| Formula | Symmetry | Case | Functional | Volume [Å³ per atom] | experimental value |
|---|---|---|---|---|---|
| MoReS2Te2 | Pm | - | PBE+D3(BJ) | 20.8 | - |
| boron nitride | P-6m2 | - | rev-vdW-DF2 | 8.8 | BN (F-43m): volume 5.91 Å³/atom (diffraction) |
| S6 Sn1 Sr2 Zr1 | P-3m1 | at 4.5 GPa | PBEsol | 21.7 | - |
| wurtzite indium antimonide | - | - | PBE | 36.1 | InSb (F-43m): volume 33.98 Å³/atom (diffraction) |